Calculations on Sn4S5Se3 (space group R3m) (-2.25% uniaxial strain along [1-100]) with LDA (remark: doubtful: the gap is so narrow that the bands may be inverted) yield an orientationally averaged effective hole mass (harmonic average) of 0.613 m_e.
Calculations on hafnium titanium oxide (HfTiO4) (space group P-4m2, no. 115) with LDA yield a formation energy per atom of -3.5 eV atom⁻¹. In experiments on HfTiO4 (orthorhombic alpha-PbO2 type, disordered, Pbcn), the formation enthalpy is -2034 kJ/mol (powder, 298 K, oxide-melt solution calorimetry with tabulated oxide enthalpies).
With LDA, we obtain for sodium lithium telluride (NaLiTe) (space group P4/nmm, no. 129) a me* of 0.42 m_e.
With PBEsol, we obtain for gamma-TiCu (space group P4/nmm) a density of electronic states g(E) within roughly 0.2 eV on either side of the Fermi level of 0.617 states/eV per atom and a mean carrier speed at the Fermi energy of 3.711 10⁵ m/s.
With PBEsol, we obtain for ZrSi5N8 (space group Pm, no. 6) (on the lattice of GeSi5N8) (remark: doubtful) a me* of 1.03 m_e.
Calculations on VPtNi intermetallic (space group Imm2, no. 44) (-1% uniaxial strain along [100]) with PBE yield a density of electronic states g(E) within roughly 0.2 eV on either side of the Fermi level of 0.768 states/eV per atom, a mean carrier speed at the Fermi energy of 3.781 10⁵ m/s, a strain energy of 1.104 meV atom⁻¹ and a longitudinal stress in uniaxial tension (+) or compression (−) of -3.137 GPa.
With PBEsol, we obtain for CdZn3S2Te2 (space group Cmm2, no. 35) (+2% biaxial strain in the (010) plane, other dimensions held) a strain energy of 6.934 meV atom⁻¹ and an average in-plane normal stress (+ tensile, − compressive) of 2.412 GPa.
With PBE+D3(BJ), we obtain for Ag2CdPb intermetallic (space group F-43m, no. 216) a mean atomic volume of 21 Å³/atom.
Calculations on HfPb5C3Ge3 (space group P3m1, no. 156) (at 2 GPa) with PET-OMAD-S (machine-learned potential) yield a mean atomic volume of 22 Å³/atom.
With SevenNet-0 (machine-learned potential), we obtain for iron nickel germanide (FeNi2Ge) (space group P4/mmm, no. 123) (+1% biaxial strain in the (001) plane) (remark: not the ground state) a strain energy of 0.918 meV atom⁻¹ and an average in-plane normal stress (+ tensile, − compressive) of 1.229 GPa.
Calculations on Pb2Ge2Se2TeS (space group P4/mmm) with PBEsol yield a crystal density of 7.045 g cm⁻³, an average distance from each atom to its closest neighbor of 2.871 Å, a unit-cell parameter a of 4.199 Å, a c-axis lattice parameter of 11.72 Å and an average distance from the Ge site to its 6 nearest neighbors of 2.959 Å.
Calculations on Zr2TiSiO8 (space group Cmmm, no. 65) with SevenNet-l3i5 (machine-learned potential) (remark: without LO-TO splitting) yield a highest Γ-point phonon frequency of 769 cm-1.